1. TiFeCo4 (space group F-43m): r2SCAN (remark: doubtful) net moment 1.42 μB per atom
2. BaSnCu2P2 (space group P-3m1): SevenNet-0 (machine-learned potential) bulk modulus 73 GPa
3. CuAlSe2 (space group Pmn2_1): WC volume 22.0 Å³ per atom [measured: CuAlSe2 (I-42d): volume = 21.54 Å³/atom (diffraction)]
4. Sr2ZrO2Se2 (space group I4/mmm): r2SCAN (remark: doubtful) mean electron mass 0.68 electron masses
5. Ti3Zn (space group I4/mmm): PBEsol volume 15.5 Å³ per atom
6. CdHgZn2Te2Se2 (space group P1): HSE06 energy of formation -0.60 eV per atom
7. As3SeS2Cl3 (space group P1), P1 order with 40% unlike pairs: HSE06+D3(BJ) (remark: doubtful: it includes the strain energy of another functional's geometry) energy of formation -0.28 eV per atom
8. Au3Cd (space group I4/mmm), +1% uniaxial strain along [110]: r2SCAN density of states within about 0.2 eV of the Fermi level 0.275 states/eV per atom, mean Fermi velocity 13.93 10⁵ m/s, energy relative to the unstrained cell 0.413 meV/atom, uniaxial stress, positive in tension 0.606 GPa
9. NaO2Cl (space group C2/c): DSH calculated smallest direct gap 6.960 eV
10. CsCl-type RhIn, +0.5% biaxial strain in the (110) plane: LDA density of states within about 0.2 eV of the Fermi level 0.636 states/eV per atom, mean Fermi velocity 3.659 10⁵ m/s
11. MgPd4Ag4 (space group I4/mmm), -3% biaxial strain in the (110) plane: r2SCAN lattice constant a 8.452 Å, lattice constant c 3.968 Å, density 10.35 g/cm³, mean distance to the nearest neighbour 2.762 Å, shortest distance from Ag to its first shell of neighbours 2.762 Å, longest distance from Ag to its first shell of neighbours 2.868 Å
12. In2Ga3As2Bi3 (space group Imm2), -1.5% biaxial strain in the (001) plane: r2SCAN volume 30.1 Å³ per atom